Calculated properties

Within PBEsol, Rb2HfF6 in P-3m1 is found to have an enthalpy of formation of -3.43 eV/atom.
Tl3Y2AcTe6 in C2/m, No. 12 was studied in HSE06, where its enthalpy of formation equals -1.28 eV/atom.
Sn3Ge2Pb7 in Cm was studied in PET-OMat-S (machine-learned potential), where its enthalpy of formation equals 0.22 eV/atom.
MoAgGa2 in P4/mmm was studied in PBEsol, where its enthalpy of formation equals -0.01 eV/atom.
Within optB88-vdW, Mo2Sc4AsTe in Cmmm, No. 65 (remark: doubtful: it includes the strain energy of another functional's geometry) is found to have an enthalpy of formation of 0.09 eV/atom.
Within HSE06, D019 Ti3In in P63/mmc (remark: doubtful: it includes the strain energy of another functional's geometry) is found to have an enthalpy of formation of -0.15 eV/atom.
Cu3Ti2Hf in P-3m1, No. 164 was studied in r2SCAN+D3(BJ), where its enthalpy of formation equals -0.10 eV/atom.
Ru2Ni2SrBaGe4 in C222, No. 21 was studied in optB88-vdW (remark: doubtful: it includes the strain energy of another functional's geometry), where its enthalpy of formation equals -0.48 eV/atom.
Within HSE06, InSc4B2S in P-6m2, No. 187 (remark: doubtful: it includes the strain energy of another functional's geometry) is found to have an enthalpy of formation of -0.71 eV/atom.
beta-Nb2N in P-31m was studied in rMS-RPBEl, where its enthalpy of formation equals -0.86 eV/atom. Measurements on it find a formation enthalpy of -255.6 kJ/mol, or -0.8832 eV/atom (298.15 K, combustion bomb calorimetry).
Within HSE06, RhWV2 in P4/mmm, No. 123 is found to have an enthalpy of formation of -0.25 eV/atom.
Within r2SCAN, Ga4In2NP4As in P1, No. 1 is found to have an enthalpy of formation of -0.39 eV/atom.
Within LDA, TiInPd2 in P4/mmm, No. 123 is found to have an enthalpy of formation of -0.59 eV/atom.
Within PBEsol, ordered InAs0.5Sb0.5 in Cm, No. 8 is found to have an enthalpy of formation of -0.12 eV/atom.
Within MACE-MPA-0 (machine-learned potential), Ag2WNbTa2 in Cmmm, No. 65 is found to have an enthalpy of formation of 0.34 eV/atom.
Zn4Mg2Se4STe in P1, No. 1 was studied in SCAN (remark: doubtful: it includes the strain energy of another functional's geometry), where its enthalpy of formation equals -0.96 eV/atom.
Within PET-MAD-S 1.6 (machine-learned potential), TiNbGeC in P63mc is found to have an enthalpy of formation of -0.78 eV/atom.
akimotoite (MgSiO3) in R-3 was studied in r2SCAN, where its enthalpy of formation equals -3.01 eV/atom. In the lab, it shows a formation enthalpy of -1509 kJ/mol, or -3.128 eV/atom (akimotoite, 298 K).
AlInPAs in Pmm2, No. 25 was studied in PBEsol, where its enthalpy of formation equals -0.34 eV/atom.
Within AM05, AgV3 in Pm-3n, No. 223 (remark: doubtful: it includes the strain energy of another functional's geometry) is found to have an enthalpy of formation of 0.26 eV/atom.
LaRh2SiAs in I4mm was studied in r2SCAN, where its enthalpy of formation equals -1.10 eV/atom.
Al2RuTi in Fm-3m, No. 225 was studied in N12, where its enthalpy of formation equals -0.46 eV/atom.
Ga3B2As5 in I-4m2, No. 119 was studied in HSE06 (remark: doubtful: it includes the strain energy of another functional's geometry), where its enthalpy of formation equals -0.15 eV/atom.
Ti2SiO6 in C2 was studied in HSE06 (remark: doubtful: it includes the strain energy of another functional's geometry), where its enthalpy of formation equals -3.10 eV/atom.
InAu5Ag in Cm, No. 8 was studied in PBEsol, where its enthalpy of formation equals -0.10 eV/atom.
Within rev-vdW-DF2, AuTi2B2 in Cmmm, No. 65 (remark: doubtful: it includes the strain energy of another functional's geometry) is found to have an enthalpy of formation of -0.77 eV/atom.
InNa2SbI6 in R3, No. 146 was studied in r2SCAN, where its enthalpy of formation equals -0.97 eV/atom.
Hf2SnBiSb2 in Cm was studied in r2SCAN, where its enthalpy of formation equals -0.30 eV/atom.
Within r2SCAN+rVV10, Mg3PdIr2 in Cmmm, No. 65 (remark: doubtful: it includes the strain energy of another functional's geometry) is found to have an enthalpy of formation of -0.47 eV/atom.
Within rVV10, Sn4S2Se5Te in P3m1, No. 156 is found to have an enthalpy of formation of -0.30 eV/atom.
TaNi2Ga in P4/mmm was studied in LDA, where its enthalpy of formation equals -0.36 eV/atom.
NbVP2 in Pmc21, No. 26 was studied in r2SCAN+SOC, where its enthalpy of formation equals -0.89 eV/atom.